iron (Fe) (Fm$\bar{3}$m, cubic)
functional: MACE-MPA-0 (machine-learned potential)
arithmetic mean of the Voigt and Reuss shear moduli: 75.63 GPa
VRH Young's modulus: 162.4 GPa
stiffness matrix element C11: 113.9 GPa
stiffness matrix element C12: 38.37 GPa
stiffness matrix element C44: 120.0 GPa
Poisson's ratio from the Hill-averaged bulk and shear moduli: 0.074
experimental value: Fe (Im-3m): shear modulus 78 GPa (polycrystal, 300 K), Young's modulus 211 GPa (electrolytic iron); Fe (α, Im-3m): Poisson's ratio 0.28 (293 K)

NaMn2InTe4 (I-42m)
functional: MACE-MPA-0 (machine-learned potential)
arithmetic mean of the Voigt and Reuss shear moduli: 7.92 GPa
VRH Young's modulus: 21.92 GPa
Poisson's ratio from the Hill-averaged bulk and shear moduli: 0.384
polycrystalline longitudinal sound velocity: 3.085 km s⁻¹
polycrystalline shear wave velocity: 1.341 km s⁻¹
Θ$_D$ (elastic): 136.9 K

Ni$_2$PtCoCu$_4$ (P4mm, tetragonal)
functional: PET-OMat-S (machine-learned potential)
arithmetic mean of the Voigt and Reuss shear moduli: 41.37 GPa
VRH Young's modulus: 115.0 GPa
stiffness matrix element C11: 179.6 GPa
stiffness matrix element C12: 174.4 GPa
stiffness matrix element C13: 170.5 GPa
stiffness matrix element C33: 183.0 GPa

Ge$_9$Si (R3m, rhombohedral)
functional: GFN1-xTB (tight binding)
arithmetic mean of the Voigt and Reuss shear moduli: 34.11 GPa
VRH Young's modulus: 87.80 GPa
stiffness matrix element C11: 118.6 GPa
stiffness matrix element C12: 46.98 GPa
stiffness matrix element C13: 41.12 GPa
stiffness matrix element C33: 122.4 GPa

cubic ordered Ba0.5Ca0.5TiO3 (Fm-3m, cubic), at the lattice parameters of BaSrTi2O6
functional: GGA-PBE
arithmetic mean of the Voigt and Reuss shear moduli: 100.5 GPa
VRH Young's modulus: 247.8 GPa
stiffness matrix element C11: 276.7 GPa
stiffness matrix element C12: 93.87 GPa
stiffness matrix element C44: 107.0 GPa

In$_2$CuAgPt$_4$ (P4/mmm, tetragonal)
functional: MACE-MPA-0 (machine-learned potential)
arithmetic mean of the Voigt and Reuss shear moduli: 53.11 GPa
VRH Young's modulus: 143.1 GPa
stiffness matrix element C11: 216.3 GPa
stiffness matrix element C12: 127.0 GPa
stiffness matrix element C13: 132.5 GPa
stiffness matrix element C33: 189.9 GPa

Zn$_5$MgSTe$_5$ (P3m1, trigonal)
functional: PET-MAD-S 1.6 (machine-learned potential)
arithmetic mean of the Voigt and Reuss shear moduli: 21.86 GPa
VRH Young's modulus: 56.79 GPa
stiffness matrix element C11: 78.00 GPa
stiffness matrix element C12: 33.26 GPa
stiffness matrix element C13: 26.76 GPa
stiffness matrix element C33: 95.09 GPa

Al$_6$CuAuHf$_4$ (C2/m, monoclinic)
functional: MACE-MPA-0 (machine-learned potential)
arithmetic mean of the Voigt and Reuss shear moduli: 83.86 GPa
VRH Young's modulus: 210.8 GPa
Poisson's ratio from the Hill-averaged bulk and shear moduli: 0.257
polycrystalline longitudinal sound velocity: 5.288 km s⁻¹
polycrystalline shear wave velocity: 3.025 km s⁻¹
Θ$_D$ (elastic): 387.9 K

AlGa$_2$In$_3$As$_6$ (P3m1, trigonal)
functional: PET-OMat-S+D3(BJ) (machine-learned potential)
arithmetic mean of the Voigt and Reuss shear moduli: 29.18 GPa
VRH Young's modulus: 75.42 GPa
stiffness matrix element C11: 100.9 GPa
stiffness matrix element C12: 45.39 GPa
stiffness matrix element C13: 31.98 GPa
stiffness matrix element C33: 124.9 GPa

Mo$_2$NbN$_3$ (P$\bar{6}$m2, hexagonal)
functional: PET-MAD-S 1.6 (machine-learned potential)
arithmetic mean of the Voigt and Reuss shear moduli: 180.9 GPa
VRH Young's modulus: 450.8 GPa
ΔE relative to the P$\bar{3}$m1 configuration: 2.621 meV atom⁻¹
Poisson's ratio from the Hill-averaged bulk and shear moduli: 0.246
polycrystalline longitudinal sound velocity: 7.813 km s⁻¹
polycrystalline shear wave velocity: 4.535 km s⁻¹

potassium cadmium fluoride (KCdF$_3$) (Pm$\bar{3}$m, cubic), fixed KZnF$_3$ cell
functional: WC
arithmetic mean of the Voigt and Reuss shear moduli: 27.16 GPa
VRH Young's modulus: 77.56 GPa
stiffness matrix element C11: 341.9 GPa
stiffness matrix element C12: 96.86 GPa
stiffness matrix element C44: 2.37 GPa

ZrSiC2 (P63mc)
functional: PET-OMAD-S (machine-learned potential)
arithmetic mean of the Voigt and Reuss shear moduli: 53.49 GPa
VRH Young's modulus: 144.2 GPa
stiffness matrix element C11: 266.2 GPa
stiffness matrix element C12: 82.21 GPa
stiffness matrix element C13: 117.0 GPa
stiffness matrix element C33: 255.5 GPa

Ni5Au7AgIn3 (Amm2)
functional: MACE-MPA-0 (machine-learned potential)
arithmetic mean of the Voigt and Reuss shear moduli: 15.82 GPa
VRH Young's modulus: 45.39 GPa

SnCu$_2$GeO$_6$ (R3, rhombohedral)
functional: MACE-MPA-0 (machine-learned potential)
arithmetic mean of the Voigt and Reuss shear moduli: 50.54 GPa
VRH Young's modulus: 138.4 GPa
stiffness matrix element C11: 260.5 GPa
stiffness matrix element C12: 154.0 GPa
stiffness matrix element C13: 126.8 GPa
stiffness matrix element C33: 253.8 GPa

Zr$_2$HfN$_3$ (P$\bar{3}$m1, trigonal)
functional: MACE-MPA-0 (machine-learned potential)
arithmetic mean of the Voigt and Reuss shear moduli: 129.2 GPa
VRH Young's modulus: 332.3 GPa
stiffness matrix element C11: 422.2 GPa
stiffness matrix element C12: 163.3 GPa
stiffness matrix element C13: 189.4 GPa
stiffness matrix element C33: 396.4 GPa

BiGaCu$_2$Se$_4$ (I$\bar{4}$, tetragonal)
functional: PET-OMat-S (machine-learned potential)
arithmetic mean of the Voigt and Reuss shear moduli: 9.60 GPa
VRH Young's modulus: 27.17 GPa
stiffness matrix element C11: 66.33 GPa
stiffness matrix element C12: 47.23 GPa
stiffness matrix element C13: 45.31 GPa
stiffness matrix element C33: 72.32 GPa

In2AlBi3 (P3m1)
functional: GGA-PBE
arithmetic mean of the Voigt and Reuss shear moduli: 15.54 GPa
VRH Young's modulus: 40.40 GPa
stiffness matrix element C11: 56.51 GPa
stiffness matrix element C12: 24.03 GPa
stiffness matrix element C13: 20.14 GPa
stiffness matrix element C33: 61.38 GPa

LuGaAl2O6 (Cm)
functional: GGA-PBEsol
arithmetic mean of the Voigt and Reuss shear moduli: 46.26 GPa
VRH Young's modulus: 122.9 GPa

copper (Cu) (Fm$\bar{3}$m, cubic)
functional: EAM (force field)
arithmetic mean of the Voigt and Reuss shear moduli: 47.99 GPa
VRH Young's modulus: 129.0 GPa
stiffness matrix element C11: 170.1 GPa
stiffness matrix element C12: 121.8 GPa
stiffness matrix element C44: 75.85 GPa
Poisson's ratio from the Hill-averaged bulk and shear moduli: 0.344
experimental value: shear modulus 48 GPa (polycrystal, 293 K), Young's modulus 117 GPa (bulk material), C11 176 GPa (fcc), C12 122.1 GPa (single crystal, 298 K), C44 75.4 GPa (cubic, single crystal, 298 K), Poisson's ratio 0.34 (fcc, 298 K)

InAlCdTe$_4$ (I$\bar{4}$, tetragonal)
functional: PET-MAD-S 1.6 (machine-learned potential)
arithmetic mean of the Voigt and Reuss shear moduli: 16.04 GPa
VRH Young's modulus: 40.24 GPa
stiffness matrix element C11: 40.03 GPa
stiffness matrix element C12: 20.33 GPa
stiffness matrix element C13: 21.02 GPa
stiffness matrix element C33: 40.90 GPa

AlGaSb$_2$ (R3m, rhombohedral)
functional: PET-OMAD-S (machine-learned potential)
arithmetic mean of the Voigt and Reuss shear moduli: 27.72 GPa
VRH Young's modulus: 69.73 GPa
stiffness matrix element C11: 90.13 GPa
stiffness matrix element C12: 29.50 GPa
stiffness matrix element C13: 23.82 GPa
stiffness matrix element C33: 97.52 GPa

Zn$_2$SeTe (P2, monoclinic)
functional: GGA-PBEsol
arithmetic mean of the Voigt and Reuss shear moduli: 30.38 GPa
VRH Young's modulus: 78.38 GPa

AlGa$_2$P$_3$ (P3m1, trigonal)
functional: PET-OMAD-S+D3(BJ) (machine-learned potential)
arithmetic mean of the Voigt and Reuss shear moduli: 43.96 GPa
VRH Young's modulus: 112.6 GPa
stiffness matrix element C11: 153.9 GPa
stiffness matrix element C12: 56.29 GPa
stiffness matrix element C13: 46.29 GPa
stiffness matrix element C33: 162.8 GPa

GaBiAsSb (R3m, rhombohedral)
functional: MACE-MPA-0 (machine-learned potential)
arithmetic mean of the Voigt and Reuss shear moduli: 13.38 GPa
VRH Young's modulus: 36.02 GPa
stiffness matrix element C11: 59.49 GPa
stiffness matrix element C12: 32.32 GPa
stiffness matrix element C13: 32.88 GPa
stiffness matrix element C33: 42.47 GPa